First-principles data

## ZnInPS in R3m, gallium on the zinc site, on 1 of 7 sublattice sites
LDA results
remark: doubtful: the moment doesn't fit the electron count, so bands are partly filled on this k-mesh
calculated largest gap near E_F: 0.421 eV
calculated energy gap between occupied and unoccupied states: 0.000 eV

## ScInCrF6 in C2, neutral fluorine self-interstitial, simulation box of 27 atoms
HSE06 results
calculated largest gap near E_F: 3.033 eV
calculated energy gap between occupied and unoccupied states: 3.033 eV
total magnetization of the cell: 11 Bohr magnetons
maximum spin magnetic moment on a single atom: 3.341 Bohr magnetons

## Ba2AuO2Br in R-3m, neutral gold-on-bromine antisite defect, simulation box of 24 atoms
HSE06 results
calculated largest gap near E_F: 3.517 eV
calculated energy gap between occupied and unoccupied states: 3.517 eV

## Cr3Mn3O8 in C2/m, neutral vacant oxygen site (site 2 of 3), simulation box of 28 atoms
HSE06 results
remark: not the ground state
calculated largest gap near E_F: 1.361 eV
calculated energy gap between occupied and unoccupied states: 1.361 eV
total magnetization of the cell: 46 Bohr magnetons
maximum spin magnetic moment on a single atom: 4.329 Bohr magnetons

## Ca4BiTe2I in I4/mmm
r²SCAN results
calculated largest gap near E_F: 1.389 eV
calculated energy gap between occupied and unoccupied states: 1.389 eV

## Bi2OS2 in Ibam, arsenic on the bismuth site, on 1 of 12 sublattice sites
PBEsol results
calculated largest gap near E_F: 1.223 eV
calculated energy gap between occupied and unoccupied states: 1.223 eV
measured: Bi2OS2 (P4/nmm): optical gap = 0.99 eV (from a Tauc plot that assumes a direct transition, at an unstated temperature, by diffuse reflectance, on a powder)

## CsH6AsC2Se2 in C2/c, neutral vacant cesium site, simulation box of 48 atoms
HSE06 results
calculated largest gap near E_F: 3.143 eV
total magnetization of the cell: 1 Bohr magnetons

## ScCuZrSe4 in Imma
HSE06 results
calculated largest gap near E_F: 0.423 eV
calculated energy gap between occupied and unoccupied states: 0.423 eV

## SrYAuSe3 in Cmcm, bromine on the selenium site (6-fold site), on 1 of 18 sublattice sites
r²SCAN results
calculated largest gap near E_F: 1.631 eV
calculated energy gap between occupied and unoccupied states: 0.000 eV

## HgZn2O3 in Fdd2, Ga substituting for Zn (site 1 of 3), 1 in 8
optPBE-vdW results
calculated largest gap near E_F: 0.342 eV
calculated energy gap between occupied and unoccupied states: 0.000 eV

## MgTiTa2O8 in C2, neutral vacant tantalum site (6-fold site), simulation box of 24 atoms
DD-r2SCANH results
calculated largest gap near E_F: 2.002 eV
calculated energy gap between occupied and unoccupied states: 0.608 eV
total magnetization of the cell: 5 Bohr magnetons
maximum spin magnetic moment on a single atom: 1.117 Bohr magnetons

## Cu3VS3Te in R3m, arsenic on the tellurium site, on 1 of 4 sublattice sites
HSE06 results
calculated largest gap near E_F: 1.428 eV
calculated energy gap between occupied and unoccupied states: 0.000 eV